DFT results

formula; space group; theory; result; expt.
nickel manganese oxide (Ni₃₄Mn₃O₄₀); I4/mmm; r2SCAN+U; incompressibility 195 GPa; -
BiTaO₄ (bismuth orthotantalate); Pbcn; r²SCAN; average volume per atom 14.2 Å^3/atom; BiTaO4 (Pnna): volume = 13.72 Å³/atom (diffraction)
barium rhodium silicide (BaRh₂Si₉); C2/c; r²SCAN; incompressibility 119 GPa; -
Ti₅Mn₇ intermetallic; P3̄m1; r²SCAN; "largest atom-resolved magnetic moment 2.64 μ_B; saturation magnetisation μ_0M_s 0.51 T; abs(P(E_F)) 6 %"; -